Computed values

LDA (VWN) run on FeB [Pnma], (001) surface, t_film = 9.9 Å finished: density of states within about 0.2 eV of the Fermi level = 0.758 states/eV per atom, spin polarisation near the Fermi level = -51.87 %, largest spin moment on one atom = 1.863 μB
PET-MAD-S 1.6 (machine-learned potential) run on hexagonal diamond Si finished: volume = 20 Å³/atom; vs observed: Si (Fd-3m): volume 20.02 Å³/atom (298 K, diffraction)
MACE-MPA-0 (machine-learned potential) run on hexagonal close-packed Al, substitutional In atom (In_Al), 1 out of 48 finished: substitution energy = 0.7 eV
DFT-LDA run on GeSi₂ [P3m1], neutral Si monovacancy (V_Si) (site 6 of 8), Si-rich limit, 36-atom supercell finished: defect formation energy = 3.3 eV